DFT results

orthorhombic CsPbBr3 by HSE06, corrected for spin-orbit coupling → theoretical band gap 1.6 eV
monoclinic perovskite BiMnO3 [No. 15] by PBE+D3 (remark: the same as without the splitting, since it is a metal in PBE+D3) → highest phonon at Γ with LO-TO splitting 520 cm⁻¹
cristobalite-like BPO4 by DFT-HSE06 → energy of formation -2.4 eV/atom
V2GeC [P63/mmc] by r2SCAN+rVV10 → cohesive energy 5.97 eV per atom
L12-ordered Fe3Pt by HSEsol → net moment 2.4 μB/atom; vs measured: saturation moment per atom 2.2 μB (Cu3Au (L1_2) type, ordered, extrapolated to 0 K, magnetization)
RhSn2 [I4/mcm] by DFT-HSE06 → energy of formation -0.5 eV/atom
NaAsSe2 [Pbca] by DFT-PBEsol → volume 26 Å³/atom; vs measured: volume 26.13 Å³/atom (diffraction)
tetragonal BaLa2ZnO5 [No. 140] by r2SCAN+D4 → volume 15 Å³/atom; vs measured: volume 15.38 Å³/atom (diffraction)
inverse spinel CoGa2O4 [No. 74] by r2SCAN+rVV10 → energy of formation -1.9 eV/atom
scheelite LiGdF4 by DFT-r2SCAN → lattice constant a 5.208 Å, lattice constant c 10.959 Å
klockmannite CuSe by vdW-DF-cx → energy of formation -0.1 eV/atom; vs measured: formation enthalpy -39.5 kJ/mol (298 K)
spinel CdCr2Se4 by r2SCAN+D4 → lattice constant a 10.764 Å; vs measured: a = 10.75 Å (spinel, 298 K)